Crystal	Space group	Case	Functional	Remark	Result	measured
full-Heusler LiPd₂Ge	-	-	BEEF-vdW	-	longitudinal acoustic velocity (vL) 4.25 km s⁻¹; shear-wave speed 1.92 km s⁻¹; Debye temperature θD 255 K	Debye temperature = 244 K (from the heat capacity's T³ term, on a polycrystal)
Li2ZnSnSe4	Pc	on the r2SCAN structure	HLE17	-	calculated energy gap 2.04 eV	band gap = 1.87 eV (monoclinic)
orthorhombic CoGa₂O₄ (cobalt gallium oxide)	Imma	-	r2SCAN0	-	calculated Eg (direct) 3.98 eV	-
half-Heusler MnPtSn	F-43m	-	r2SCAN+D3	D3 may have made this false	Mn spin magnetic moment ms 4.05 μB	ordered moment = 3.52 μB (cubic half-Heusler, for Mn, 2 K, powder neutron diffraction)
rutile-type OsO₂	-	-	B3LYP	-	calculated energy gap 0.64 eV	-
hexagonal P₄O₁₀	R3c	-	r2SCAN+rVV10	-	unit-cell parameter a 9.924 Å; c 13.397 Å	a = 10.31, c = 13.3 Å (M-P2O5 (molecular lattice, P4O10 molecules), single crystal, X-ray diffraction)
rhombohedral Sn₄As₃ (tin arsenide)	R3̄m	-	OFR2	without LO-TO splitting	maximum zone-center phonon frequency (no LO-TO splitting) 170 cm-1	Sn4As3 (R3m): highest zone-centre phonon = 178 cm⁻¹ (single crystal, polarized Raman)
BaHgS2	Pmc21	-	HSE06	-	calculated Eg (direct) 2.07 eV	-
orthorhombic Mn₂O₃ (manganese oxide)	Pbca	-	vdW-DF-cx	-	V/N 10.4 A^3/atom	volume = 10.44 Å³/atom (diffraction)
monazite-(Nd) (NdPO₄)	-	-	optB86b-vdW	-	formation enthalpy -3.14 eV/atom	formation enthalpy = -1965 kJ/mol (monazite, powder, 298.15 K, high temperature drop solution calorimetry)
cubic HgCr₂S₄ (mercury chromium sulfide)	Fd3̄m	-	vdW-DF2	-	magnetization M 0.86 μ_B/atom	saturation moment per atom = 0.8571 μB (2 K, SQUID magnetometry)
orthorhombic perovskite NaMnF₃	-	-	r2SCAN0	in its own antiferromagnetic order	magnetization M 0.00 μ_B/atom	-
BaFeSi4O10	P4/ncc	-	r2SCAN	-	compression modulus 89 GPa	bulk modulus = 62 GPa (gillespite I (tetragonal), single crystal, isothermal, static compression)
ScPd	Pm-3m	-	vdW-DF3-opt2	-	formation enthalpy -0.93 eV/atom	formation enthalpy = -179 kJ/mol
orthorhombic BaZnF₄ (barium zinc fluoride)	Cmc2₁	-	HSEsol	-	elastic constant C33 87.4 GPa; elastic constant C44 20.9 GPa; elastic constant C66 29.9 GPa	-
hexagonal Ce₃Ga₃Ge₂O₁₀S₃	P6̄2c	-	HSE06+D3	-	V/N 15.2 A^3/atom	-
seligmannite PbCuAsS₃	-	based on the r2SCAN crystal structure	r2SCAN0	-	calculated energy gap 2.57 eV	band gap = 1.33 eV (295 K)
zinc-blende InP	F-43m	-	r2SCAN	-	aggregate shear modulus 34.2 GPa; Young's modulus (isotropic average) 87.8 GPa; ν (polycrystalline) 0.282; elastic constant C11 97.0 GPa; elastic constant C12 52.4 GPa; elastic constant C13 52.4 GPa	shear modulus = 34.3 GPa (isotropic average of measured elastic constants), Young's modulus = 89 GPa, Poisson's ratio = 0.292 (isotropic average of measured elastic constants), C11 = 102.2 GPa (zinc blende, 300 K), C12 = 57.6 GPa (cubic ZnS structure)
θ-Fe₃C	-	-	r2SCAN+D4	-	V/N 9.5 A^3/atom	volume = 9.67 Å³/atom (140 K, diffraction)
tetragonal TlSe	I4/mcm	-	PBE+D3	-	formation enthalpy -0.27 eV/atom	formation enthalpy = -14.65 kcal/mol (298 K)
cubic intermetallic PtCu₃	Pm3̄m	-	HSEsol	-	V/N 12.3 A^3/atom	-
elpasolite Cs₂NaBiCl₆	-	-	HSEsol	-	unit-cell parameter a 10.812 Å	a = 10.843 Å (298 K, diffraction)
cubic Laves phase MgCu₂	-	-	r2SCAN	-	formation enthalpy -0.13 eV/atom	formation enthalpy = -35 kJ/mol, or -0.12 eV per atom (by solution calorimetry in liquid aluminium)
tetragonal zircon BiVO₄	I4₁/amd	-	optB86b-vdW	-	calculated energy gap 2.59 eV	-
Fe2GeO4	Fd-3m	-	rev-vdW-DF2	-	magnetization M 1.14 μ_B/atom	-
trigonal Ba₃Bi₂TeO₉	P3̄c1	-	r2SCAN0	-	formation enthalpy -2.06 eV/atom	-
Na2Te	Fm-3m	-	HSE06+D3	-	V/N 29.5 A^3/atom	volume = 32.60 Å³/atom (diffraction)
tetragonal Pb₂MnO₄ (lead manganese oxide)	P4̄2₁c	-	r2SCANh	-	V/N 15.1 A^3/atom	volume = 14.98 Å³/atom (diffraction)
rock-salt YSb	Fm3̄m	-	PBE0	-	compression modulus 64 GPa	bulk modulus = 58 GPa
CdP4	P21/c	-	OFR2	-	unit-cell parameter a 5.249 Å; length of lattice vector b 5.146 Å; c 7.626 Å; unit-cell angle β 99.18 °	a = 5.27, b = 5.19, c = 7.66 Å (X-ray diffraction, on the paper's own axes)
monoclinic Li₂CO₃	-	-	r2SCAN+D3	-	V/N 9.4 A^3/atom	volume = 9.74 Å³/atom (diffraction)
ZnSnSb2	I-42d	-	BLYP	-	unit-cell parameter a 6.532 Å; c 13.121 Å	a = 6.273, c = 12.546 Å (chalcopyrite, 298 K)